DFT results

trirutile magnesium ditantalate, -0.8% uniaxial strain along [001] / PW91 / calculated smallest direct gap: 3.028 eV [experiment: MgTa2O6 (P42/mnm): optical gap 4.28 eV (at an unstated temperature, from the absorption edge in transmission, on a single crystal)]
Mg3Sb2 [P-3m1] / PBE0 / calculated band gap: 1.24 eV [experiment: band gap 0.82 eV (0 K)]
rhombohedral ordered AlP0.25As0.75 [#160] / PET-OMAD-S (machine-learned potential) / bulk modulus: 71 GPa
hexagonal SbNbTe4 [#187] / rVV10 / volume: 31.0 Å³ per atom
Sr2BiTaO6 [Amm2] / LDA / mean electron mass: 0.87 electron masses
orthorhombic CoAgSi2 [#31], on the lattice of CoCuSi2 / PBE / mean distance to the nearest neighbour: 2.278 Å / mean distance from the Ag site to its 10 nearest neighbours: 2.540 Å
MgAg2 [Fd-3m] / EAM (force field) (remark: without LO-TO splitting) / top optical phonon: 233 cm⁻¹
rhombohedral Zr2FeCu3 [#166], on the lattice of Zr2FePt3 / PBEsol / net moment: 0.11 μB per atom